DFT results

We ran r²SCAN on CsLiCu₂Br₄ in I222 (+1% uniaxial strain along [100]) and found that its cell volume per atom is 32.4 Å³/atom. We ran r2SCAN+D3(BJ) on Li₄CuPBrCl in Imm2 and found that its cell volume per atom is 20.3 Å³/atom. We ran WC on TaNbCN in P-6m2 and found that its cell volume per atom is 11.0 Å³/atom. When W₂STe₂Se in Cm is calculated with r2SCAN+rVV10, the cell volume per atom is 22.5 Å³/atom. We ran r²SCAN on HfSeH₂ in Pmn2₁ and found that its cell volume per atom is 12.0 Å³/atom. When BaMgAu₂ in R-3m is calculated with r²SCAN, the cell volume per atom is 27.0 Å³/atom. We ran HSE06 on Ta₂O₅ in Cmmm (at 3 GPa) and found that its cell volume per atom is 13.6 Å³/atom. Experiment gives Ta2O5 (Pmmm) at ambient pressure a volume of 12.73 Å³/atom (diffraction). When InGa₂Al₃As₄Bi₂ in Cm is calculated with r²SCAN, the cell volume per atom is 26.6 Å³/atom. When In₂Ga₂N₃As in Pmm2 is calculated with r²SCAN, the cell volume per atom is 15.9 Å³/atom. We ran GGA-PBEsol on MgCd₂BeTe₄ in Pm and found that its cell volume per atom is 30.6 Å³/atom. When CdHgSnSiBi₄ in I-4 is calculated with HSE06, the cell volume per atom is 35.9 Å³/atom. We ran r2SCAN+SOC on TiIrRhCd in F-43m and found that its cell volume per atom is 15.4 Å³/atom. We ran r²SCAN on InAl₄As₂Sb₃ in Cm (-1% uniaxial strain along [010]) and found that its cell volume per atom is 27.4 Å³/atom. When Hf₂S in P6₃/mmc (+1.2% uniaxial strain along [11-20]) is calculated with optPBE-vdW, the cell volume per atom is 19.8 Å³/atom. We ran optPBE-vdW on WMoIrCo in Pmmm (+2.4% biaxial strain in the (001) plane) and found that its cell volume per atom is 14.7 Å³/atom. We ran PET-OMAD-S (machine-learned potential) on Si₄CGe₃ in P3m1 and found that its cell volume per atom is 18.2 Å³/atom. We ran AM05 on TiPtSi in F-43m (+1% biaxial strain in the (001) plane) and found that its cell volume per atom is 16.7 Å³/atom. We ran GGA-PBEsol on MgLuNO in P4/mmm and found that its cell volume per atom is 11.8 Å³/atom. When In₅GaAs₂Bi₄ in C2 is calculated with vdW-DF2, the cell volume per atom is 38.9 Å³/atom. When InGa₆P₇ in Imm2 (+1.6% biaxial strain in the (001) plane) is calculated with MACE-MPA-0 (machine-learned potential), the cell volume per atom is 22.0 Å³/atom. When ScPtNiGa in P-6m2 is calculated with r²SCAN, the cell volume per atom is 15.7 Å³/atom. We ran HSE06 on ScTiO in P4/nmm and found that its cell volume per atom is 13.2 Å³/atom. When MgYZn2Ga in I-4m2 is calculated with r²SCAN, the cell volume per atom is 19.1 Å³/atom. When ceria (CeO₂) in Fm-3m is calculated with LDA, the cell volume per atom is 12.9 Å³/atom. In experiments on CeO2 (Fm-3m), the volume is 13.20 Å³/atom (diffraction).